First-principles data

| formula | space group | system | functional | remark | result | experimental value |
|---|---|---|---|---|---|---|
| sulvanite-type copper tantalum selenide | - | neutral copper antisite on the tantalum site (CuTa), 32-atom cell | HSEsol | - | computed widest gap near the Fermi level 1.457 eV; computed gap between filled and empty levels 0.000 eV; net spin moment of the cell 2 μB; largest spin moment on one atom 0.269 μB | undoped Cu3TaSe4 (P-43m): band gap 2.43 eV (powder, optical absorption) |
| MoO<sub>6</sub>W | P4mm | neutral molybdenum antisite on the tungsten site (MoW), 32-atom cell | rSCAN | - | computed widest gap near the Fermi level 0.366 eV; computed gap between filled and empty levels 0.366 eV | - |
| Ge<sub>3</sub>N<sub>8</sub>Si<sub>3</sub> | P-6 | - | HSE06 hybrid DFT | - | computed widest gap near the Fermi level 5.020 eV; computed gap between filled and empty levels 5.020 eV | - |
| AsB<sub>6</sub>P<sub>5</sub> | Cm | silicon substituting for phosphorus (SiP) (site 5 of 5), 10% Si | GFN1-xTB (tight binding) | - | computed widest gap near the Fermi level 1.738 eV; computed gap between filled and empty levels 0.000 eV | - |
| AlAsGa<sub>3</sub>P<sub>3</sub> | Amm2 | indium substituting for aluminum (InAl), 1 in 4 | HSE06@PBE | - | computed widest gap near the Fermi level 1.810 eV; computed gap between filled and empty levels 1.810 eV | - |
| AlAs<sub>3</sub>GaIn | P3m1 | neutral gallium antisite on the aluminum site (GaAl), 24-atom cell | AM05 | - | computed widest gap near the Fermi level 0.213 eV; computed gap between filled and empty levels 0.213 eV | - |
| Pb<sub>4</sub>S<sub>5</sub>Sn | Immm | - | HSE06 hybrid DFT | - | computed widest gap near the Fermi level 0.574 eV; computed gap between filled and empty levels 0.574 eV | Pb0.8Sn0.2S (alloy, Pnma): band gap 1.22 eV (295 K, diffuse reflectance) |
| β-silicon nitride | - | neutral missing nitrogen atom (VN) (site 1 of 2), 28-atom cell | HSE06 hybrid DFT | - | computed widest gap near the Fermi level 3.023 eV; computed gap between filled and empty levels 0.000 eV; net spin moment of the cell 1 μB; largest spin moment on one atom 0.109 μB | undoped Si3N4 (amorphous): band gap 5.0 eV (approximate value) |
| 4H-germanium carbide | - | nitrogen substituting for carbon (NC) (site 2 of 2), under -2% of biaxial strain in the (0001) plane, 6.25% N | rSCAN | - | computed widest gap near the Fermi level 1.307 eV; computed gap between filled and empty levels 0.000 eV | - |
| CaCdC2O6 | R-3 | Si substituting for C, 1 in 8 | HSE06@PBE | - | computed widest gap near the Fermi level 5.165 eV; computed gap between filled and empty levels 5.165 eV | - |
| Cd<sub>2</sub>MnS<sub>3</sub> | P3m1 | chlorine substituting for sulfur (ClS) (next to 3 Cd and 1 Mn), 1 in 12 | r2SCAN meta-GGA | not the ground state; doubtful: the moment doesn't fit the electron count, so bands are partly filled on this k-mesh | computed widest gap near the Fermi level 0.686 eV; computed gap between filled and empty levels 0.000 eV | - |
| lead titanate (PbTiO<sub>3</sub>) | P4mm | - | r2SCAN meta-GGA | - | computed widest gap near the Fermi level 1.932 eV; computed gap between filled and empty levels 1.932 eV | - |